First-principles data

Calculations on Au2Pb3 (P63/mmc, no. 194) ((0001) biaxial strain, ε = -0.5%) with PET-MAD-S 1.6 (machine-learned potential) yield a volume of 27.2 Å³/atom. Calculations on Ba2Ni3P3 (Immm, no. 71) with MACE-MPA-0 (machine-learned potential) (remark: without LO-TO splitting) yield a top optical phonon of 520 cm-1. Calculations on BaCu2SnGe (I4mm, no. 107) ((001) biaxial strain, ε = +2.4%) with DFT-HSE06 yield a density of states within about 0.2 eV of the Fermi level of 0.357 states/eV per atom, an energy relative to the unstrained cell of 8.172 meV/atom and a mean in-plane stress, positive in tension of 2.294 GPa. Measurements on LuVO4 (I41/amd) find a band gap of 3.76 eV (optical absorption). With DFT-HSE06, we obtain for scheelite LuVO4 a calculated smallest direct gap of 4.300 eV. Calculations on ZrNbSe4 (P2/m, no. 10) ([001] axis strained uniaxially by -1.5%) with v2-sregTM yield a calculated band gap of 0.00 eV. Calculations on In2CoSn (P63/mmc, no. 194) with DFT-r2SCAN (remark: doubtful) yield a volume of 20.7 Å³/atom. With vdW-DF3-opt2, we obtain for C18H12Br4 (P-1, no. 2) (+2.4% biaxial (001) strain at constant perpendicular cell length) a calculated band gap of 1.54 eV. With PET-OMat-S (machine-learned potential), we obtain for Cr2As (Fm-3m, no. 225) (remark: not the ground state) an elastic Debye temperature of 374.9 K.